PBEsol gives rhombohedral Zr4MoN5 in R-3m a volume of 11.4 Å³/atom. r²SCAN gives cubic Mn4Ru8SbAs3 in Pm-3m a volume of 13.9 Å³/atom. r²SCAN predicts that tetragonal NiCuAsO in P4/nmm has a volume of 15.3 Å³/atom. rVV10 gives triclinic C12H16Cl2AgN4O2 in P-1 a volume of 10.0 Å³/atom. PBEsol gives monoclinic KHgO in C2/m a volume of 24.8 Å³/atom. PET-OMat-S (machine-learned potential) gives rhombohedral Si7Ge2Sn5 in R3m (biaxially strained by -1.6% in the (10-10) plane) a volume of 25.6 Å³/atom. PET-OMAD-S (machine-learned potential) predicts that Pt2In3 in P-3m1 (-1.5% uniaxial strain along [0001]) has a volume of 19.7 Å³/atom. r²SCAN gives orthorhombic Sc2MnTeO8 in Cmmm (opposite spins on successive (001) layers) a volume of 11.3 Å³/atom. MACE-MPA-0 (machine-learned potential) predicts that orthorhombic LaScAl2O6 in Imm2 has a volume of 10.5 Å³/atom. PBEsol predicts that monoclinic Be2Zn2TeS3 in Cm has a volume of 18.7 Å³/atom. MS-PBEl gives rhombohedral AuInSn in R3m a volume of 23.9 Å³/atom. SevenNet-0 (machine-learned potential) predicts that RbTiBr3 in P63/mmc has a volume of 30.9 Å³/atom. r²SCAN gives tetragonal FeNiAl2 in P4/mmm a volume of 11.6 Å³/atom. r2SCAN+D3(BJ) predicts that monoclinic ZrGe2SSe5 in Cm has a volume of 24.0 Å³/atom. PBEsol gives cubic ordered Sn0.5Ge2.5N4 in F-43m a volume of 10.5 Å³/atom. PBEsol gives TaTiCo6 in Pmm2 (+1% biaxial strain in the (001) plane) a volume of 11.6 Å³/atom. PBEsol predicts that tetragonal TiIrRhAl in I-4m2 has a volume of 14.0 Å³/atom. EAM (force field) gives FePt6Au in P4/mmm a volume of 14.7 Å³/atom. MACE-MPA-0 (machine-learned potential) predicts that tetragonal Au6GeSO8 in I4_1/amd has a volume of 14.5 Å³/atom. PBEsol gives InTa3Bi5 in P6/mmm a volume of 27.9 Å³/atom. LDA predicts that Co2FeGa in Fm-3m has a volume of 10.8 Å³/atom. In the lab, Co2FeGa (Fm-3m) shows a volume of 11.80 Å³/atom (diffraction). PBEsol predicts that cubic CrGa in Pm-3m has a volume of 13.6 Å³/atom. When CrGa (R-3m) is measured, the volume is 13.78 Å³/atom (diffraction). WC predicts that tetragonal ordered Cd0.25Zn0.75O in P-4m2 (biaxially strained by -2.25% in the (001) plane) has a volume of 12.6 Å³/atom. PET-OMat-S (machine-learned potential) predicts that cubic Hf3AuN in Pm-3m (biaxially strained by -2% in the (110) plane) has a volume of 16.7 Å³/atom.